Simulation summary

LDA run on In₂Al₂PSb₃ (R3m) finished: calculated band gap = 0.00 eV
GGA-PBEsol run on Ca₂AgIn (P4/mmm) finished: calculated band gap = 0.00 eV
OFR2 run on ordered Mo₀.₅W₁.₅Ta (P4/mmm) finished: calculated band gap = 0.00 eV
PBEsol+DMFT run on Mn2CoSn (F-43m), +2.4% uniaxial strain along [111] finished: calculated band gap = 0.00 eV
LDA run on Y₂CuZnAs₂O₂ (P4̄m2), biaxially strained by +1.6% in the (110) plane finished: calculated band gap = 0.00 eV
HSE run on LiBa₂AgSb₂ (P6̄m2) finished: calculated band gap = 0.86 eV
HISS run on Y2In2AlN5 (R-3m), +1.5% shear strain between [0001] and [11-20] finished: calculated band gap = 3.03 eV
LDA run on MgZnSSe (P4̄m2), biaxially strained by +3% in the (001) plane finished: calculated band gap = 1.73 eV
HSE run on Cd3Hg2Zn3S8 (P3m1), -1% biaxial strain in the (0001) plane finished: calculated band gap = 1.58 eV
HSE run on Cd₃Hg₃Se₂Te₄ (Cm), ε_[010] = -1.2%, uniaxial finished: calculated band gap = 0.59 eV
HSE12s run on Si₂S₃O (C2), biaxially strained by +1% in the (010) plane finished: calculated band gap = 4.57 eV
HSE run on ZrTiS4 (P-1) finished: calculated band gap = 1.14 eV
LDA run on LiYS₂ (I4₁/amd), +1.6% (001) biaxial strain, out-of-plane dimension fixed finished: calculated band gap = 1.72 eV
HSE run on MgZn2CdTe4 (Pm) finished: calculated band gap = 1.98 eV
HSE run on ZrAuSn2 (P4/mmm) finished: calculated band gap = 0.00 eV
DD-RSH-CAM run on Cs₂MgPbS₄ (I4̄2m) finished: calculated band gap = 3.44 eV
LDA+U run on MgZnSeTe (Cc) finished: calculated band gap = 1.72 eV
GGA-PBEsol run on RbLuTe2 (R-3m), on the lattice of CsLuTe2 finished: calculated band gap = 1.21 eV
HISS run on In2Ge2S7 (C2/m) (remark: doubtful: it relaxed to a cell whose proportions differ from the given one's by over 8%) finished: calculated band gap = 1.71 eV
HSE run on SrCu₂GeSi (I4mm), fixed SrAg₂GeSi cell finished: calculated band gap = 0.00 eV
HSE run on Ba₃V₂O₈ (R3̄m), under an applied pressure of 4 GPa finished: calculated band gap = 5.45 eV; vs measured: Ba3V2O8 (R-3m) at ambient pressure: band gap = 3.8 eV (powder, diffuse reflectance)
HSE run on Ca₄Po₃Te (Pm3̄m), biaxially strained by +3.6% in the (001) plane finished: calculated band gap = 2.29 eV
HSE run on ordered In₀.₅Al₀.₅N (Pmn2₁), ε_[010] = -0.8%, uniaxial finished: calculated band gap = 2.25 eV; vs measured: In0.5Al0.5N (alloy, wurtzite, P63mc): optical gap = 2.56 eV (film, sputtered on sapphire, degenerate n-type 10^20-10^21 cm-3, Burstein-Moss shifted)
HSE run on Mg₂Zn₃Se₄Te (R3m), ε_[11̄00] = -1.2%, uniaxial finished: calculated band gap = 1.47 eV
HISS run on Sc₂S (P4/nmm) finished: calculated band gap = 0.00 eV
M11 run on fergusonite LaNbO4 (C2/c), +1.6% uniaxial strain along [001] finished: calculated band gap = 11.19 eV; vs measured: LaNbO4 (C2/c): optical gap = 4.35 eV (from a fit that allows for excitons, at an unstated temperature, by diffuse reflectance, on a powder)
r²SCAN run on wurtzite CdSe, ε = +2% along [11̄00], all other strain components zero finished: calculated band gap = 1.02 eV; vs measured: unstrained CdSe (P63mc): band gap = 1.8 eV (0 K)
TM run on TiAgB (Cmcm) finished: calculated band gap = 0.00 eV
HSE run on Zr₂SnC MAX phase finished: calculated band gap = 0.00 eV
TASK run on Fr4Na4Te3Se (I4mm) finished: calculated band gap = 4.04 eV
GGA-PBEsol run on Mg₂Hg₄Te₅Se (Cm) (remark: doubtful: the gap is so narrow that the bands may be crossed or inverted) finished: calculated band gap = 0.14 eV
HSE06+D3 run on HfS₂ (R3̄m), ε_[0001] = +0.5%, uniaxial finished: calculated band gap = 1.86 eV; vs measured: unstrained HfS2 (P-3m1): band gap = 1.96 eV (indirect)